Mg2Ni3P in R-3m by PET-OMat-S (machine-learned potential) -> atomic volume 12.9 Å^3/atom
BiTaK<sub>2</sub>S<sub>6</sub> in P4/mmm by LDA -> formation enthalpy -0.67 eV per atom
GaAs in P6<sub>3</sub>mc, in the GaP lattice by GGA-PBEsol -> calculated band gap E<sub>g</sub> 0.92 eV; vs measured: unstrained GaAs (phase not stated): band gap = 1.42 eV (crystalline material)
rock-salt AgCl in Fm-3m by GGA-PBE -> atomic volume 22.0 Å^3/atom; vs measured: volume = 21.33 Å³/atom (diffraction)
rock salt TiC in Fm-3m by AM05 -> atomic volume 9.9 Å^3/atom; vs measured: volume = 10.13 Å³/atom (diffraction)
hexagonal La<sub>2</sub>O<sub>3</sub> in P-3m1, under biaxial strain of -0.5% in the (0001) plane by GGA-PBE -> static dielectric constant ε<sub>0</sub> 30.0; vs measured: unstrained La2O3 (hexagonal, P-3m1): static permittivity = 30
hexagonal-diamond Ge in P6<sub>3</sub>/mmc, uniaxially strained by +1% along [11-20] by GFN1-xTB (tight binding) -> lowest ω<sub>opt</sub>(Γ) (< 0 if imaginary) 49.11 1/cm
BaCaHf2O6 in Amm2 by SevenNet-0 (machine-learned potential) -> formation enthalpy -3.37 eV per atom
elpasolite Cs2LiYCl6 in Fm-3m, +1% uniaxial strain along [110] by GGA-PBEsol -> static dielectric constant ε<sub>0</sub> 10.4
HfGeSi<sub>2</sub>O<sub>8</sub> in P2, in the HfSnSi<sub>2</sub>O<sub>8</sub> lattice by GGA-PBE -> average electron effective mass 0.46 m₀
beta-MoB in Cmcm by PET-OMAD-S (machine-learned potential) -> atomic volume 10.2 Å^3/atom; vs measured: MoB (I41/amd): volume = 10.23 Å³/atom (diffraction)
MgCd3Te4 in P3m1 by GGA-PBE -> atomic volume 35.5 Å^3/atom
cubic NiO by PET-OMat-S (machine-learned potential) (remark: not the ground state) -> Hill shear modulus 89.92 GPa, Hill Young's modulus E<sub>H</sub> 230.7 GPa, elastic stiffness c11 326.6 GPa, elastic stiffness c12 102.3 GPa, elastic stiffness c44 77.55 GPa, Poisson's ratio (Hill) 0.283; vs measured: shear modulus = 84 GPa (298 K, fully dense), Young's modulus = 231.9 GPa (single crystal, 298 K), C11 = 344.6 GPa (bunsenite, single crystal, 298 K), C12 = 125 GPa, C44 = 105 GPa (NaCl-type, 296 K), Poisson's ratio = 0.28 (single crystal, 298 K)
AlRuMnTa in F-43m by r²SCAN -> magnetic moment per atom 0.25 μB/atom
cubic InP in F-43m by Vashishta (force field) (remark: without LO-TO splitting) -> highest-frequency Γ mode without LO–TO splitting 320 1/cm; vs measured: highest zone-centre phonon = 304 cm⁻¹ (at room temperature, by Raman scattering, on a single crystal)
VMnO<sub>4</sub> in Pmn2<sub>1</sub>, [100]–[001] shear strain: +6.75% by PBE+U -> maximum spin magnetic moment on a single atom 3.178 Bohr magnetons